Hf₄Ti₈BiSb₃ (space group #8) by PBEsol -> V/N 19 Å³ per atom
CsICl₆ (space group #166) by HSE06 -> V/N 35 Å³ per atom
Hf3Co2CuAu2 (space group Ama2) by r²SCAN -> V/N 16 Å³ per atom
NbW₃Mo₈ (space group #65) by PET-OMAD-S (machine-learned potential) -> V/N 16 Å³ per atom
InGa3S6 (space group P1) by r²SCAN -> V/N 23 Å³ per atom
MgCd₃Ti₄N₈ (space group #1) by PET-OMat-S+D3(BJ) (machine-learned potential) -> V/N 13 Å³ per atom
Sr2HfZrSb4 (space group P2/m) by PBEsol -> V/N 29 Å³ per atom
PtCu₆ (space group #148) by r²SCAN -> V/N 12 Å³ per atom
Zr₃Ta₂C₅ (space group #12) by PBEsol -> V/N 12 Å³ per atom
Ag₂Al₃ (space group #166) by PET-OMat-S (machine-learned potential) -> V/N 17 Å³ per atom
ZrTiTe₃ (space group #11) by PBEsol -> V/N 25 Å³ per atom
Fr₃Y₂LuS₆ (space group #12) by HISS -> V/N 29 Å³ per atom
Ag₂Cu₅ (space group #166) by EAM (force field) -> V/N 14 Å³ per atom
LaRuGe (space group #129) by CHGNet 0.3.0 (machine-learned potential) -> V/N 22 Å³ per atom
Ca₃STe₂ (space group #194) by PBEsol -> V/N 28 Å³ per atom
CeIr₂Sn₂ (space group #129) by PET-OMat-S (machine-learned potential) -> V/N 22 Å³ per atom; vs experimental value: volume 20.33 Å³/atom (diffraction)
Hf2TeSH2Br2 (space group Pm) by PET-OMat-S+D3(BJ) (machine-learned potential) -> V/N 19 Å³ per atom
CsBr₂ (space group #12) by PBEsol -> V/N 45 Å³ per atom
GaIn3AlN5 (space group Imm2) by PBEsol -> V/N 14 Å³ per atom
Ir (space group #166) by r²SCAN -> V/N 14 Å³ per atom; vs experimental value: Ir (Fm-3m): volume 14.15 Å³/atom (diffraction)
Ti₃MoGe₈ (space group #6) by PET-OMAD-S (machine-learned potential) -> V/N 16 Å³ per atom
InSbSe (space group #6) by r2SCAN+D3(BJ) -> V/N 33 Å³ per atom
Ta₂PtAl₃ (space group #194) by BLYP -> V/N 16 Å³ per atom
ordered Si₀.₅Sn₀.₅ (space group #53) by SevenNet-l3i5 (machine-learned potential) -> V/N 27 Å³ per atom
Pb₅STe₂Se₂ (space group #44) by BLYP -> V/N 35 Å³ per atom
Ti₈Ta (space group #139) by MACE-MPA-0 (machine-learned potential) (remark: doubtful: it relaxed to a cell whose proportions differ from the given one's by over 8%) -> V/N 17 Å³ per atom
Ca₃RhCu (space group #59) by PBEsol -> V/N 24 Å³ per atom
CaRh₂GaGe (space group #129) by PBEsol -> V/N 18 Å³ per atom
GaAlAsSb (space group #26) by PBEsol -> V/N 26 Å³ per atom
TaVPd₁₀ (space group #12) by BEEF-vdW -> V/N 16 Å³ per atom
MoCoGe (space group Pnma) by SevenNet-l3i5 (machine-learned potential) -> V/N 13 Å³ per atom
FeCoPt₂ (space group #139) by EAM (force field) -> V/N 13 Å³ per atom